Calculated properties

When In2Se3 (indium(III) selenide) in P63mc is calculated with HSE, the least vertical distance from the electrons' band to the next, near its edge, in HSE06, up to 5 eV is 0.00 eV and the limited density-of-states mass of the electrons in HSE06 is 1.34 mₑ.
We ran Meep, on r²SCAN on Ta2NbN3 in P-62m and found that its contrast of the mask's dense lines is 98.6 % and its mask's difference in best focus between two pitches is 6.4 nm.
Experimentally, TaBO4 (I41/amd) has a density of 7.86 g/cm³ (behierite). We ran r²SCANh on zircon-type tantalum borate and found that its theoretical least direct gap is 5.02 eV, its theoretical band gap with spin-orbit coupling is 4.98 eV, its density is 8.06 g/cm³ and its energy above competing phases is -75 meV/atom.
We ran r²SCAN+rVV10 on Tl2CaSe2 in R-3m and found that its volume is 29.7 Å³/atom.
We ran a thermal average over PBEsol's bands (fitted to HSE06's, with spin-orbit coupling) on GaSiAsSe in R3m (carriers: holes) and found that its holes' conductivity mass on HSE06's bands is 0.312 mₑ.
When PdPt2S3 in Pmmm is calculated with r²SCAN, the net moment is 0.00 μB/atom.
When VO in P63/mmc is calculated with r²SCAN+U, by a search for non-collinear orders, the net moment with spins free to turn is 0.00 μB per formula unit.
Experiment gives CdTiO3 (R-3) a highest zone-centre phonon of 694 cm⁻¹ (powder, Raman spectroscopy). When CdTiO3 in Pna21 is calculated with r²SCANh (remark: without LO-TO splitting), the top optical phonon is 803 cm-1.